## Ca3Pd4Sn2 [C2/m], (010) surface, t_film = 6.8 Å
vdW-DF2 results
remark: doubtful: it includes the strain energy of another functional's geometry
surface energy γ: 0.7 J m⁻²

## Zr3Cu4Al2 [C2/m], (001) surface, t_film = 14.1 Å
DFT-PBEsol results
theoretical energy gap: 0.0 eV

## Al3B3As4Sb2 [P3m1], P substitutional on As (site 2 of 4), 1 out of 12
PET-OMat-S (machine-learned potential) results
energy of substitution: 0.0 eV

## NiSiSe, slab model of the (100) surface, film thickness ~8 Å
hybrid DFT (HSE06) results
EA: 4.6 eV

## Bi2WO6 [Aea2]
hybrid DFT (HSE06) results
a: 5.491 Å
b: 16.68 Å
c lattice constant: 5.544 Å
measured: Bi2WO6 (Aea2): a = 5.461 Å (nanostructure, powder XRD, on the paper's own axes)

## calcium squarate [I4_1/amd]
hybrid DFT (HSE06) results
theoretical maximum gap around the Fermi energy: 5.542 eV
theoretical energy of the lowest unoccupied state relative to the highest occupied state: 5.542 eV

## BaSrRh2Co2Sn4 [Imma]
PET-OMat-S (machine-learned potential) results
bulk modulus B0: 75 GPa

## HfTaN2 [P-3m1], Zr substitutional on Hf, 1 out of 9
hybrid DFT (HSE06) results
energy of substitution: -0.2 eV

## alpha-Ta2C [P-3m1], Rh substituting for Ta, 1 in 18
DFT (r2SCAN) results
D(E) averaged from about 0.4 eV below to about 0.4 eV above EF: 0.309 states/eV per atom

## ZnGa4As4S [R3m]
hybrid DFT (HSE06) results
average volume per atom: 22 Å3/atom

## SrAuZn2Sn [I4mm]
DFT-PBEsol results
D(E) averaged from about 0.2 eV below to about 0.2 eV above EF: 0.366 states/eV per atom

## Zr2PtGe [P2_1/m], (100) surface, t_film = 10.2 Å
DFT (LDA) results
D(E) averaged from about 0.2 eV below to about 0.2 eV above EF: 0.706 states/eV per atom